Simulation summary

Q: What does revPBE give for CsTmCdTe3 (Cmcm)?
A: The average volume per atom is 40.8 Å^3/atom.
As measured, it has a volume of 36.54 Å³/atom (293 K, diffraction).